PBE predicts that tetragonal Bi1 O4 V1 (space group P4̄m2, #115) has a mean atomic volume of 12.4 Å³ per atom. In the lab, Bi1 O4 V1 (Pbcn) shows a volume of 13.46 Å³/atom (diffraction).
AM05 predicts that spinel MgRh₂O₄ has a mean atomic volume of 11.2 Å³ per atom. In experiments on it, the volume is 11.08 Å³/atom (diffraction).
PBE gives monoclinic In8 N7 P1 (space group Cm, #8) a mean atomic volume of 17.2 Å³ per atom.
r²SCAN predicts that rhombohedral Al3 O6 Sc1 (space group R3, #146) (+3.6% axial strain in the [0001] direction) has a mean atomic volume of 9.4 Å³ per atom.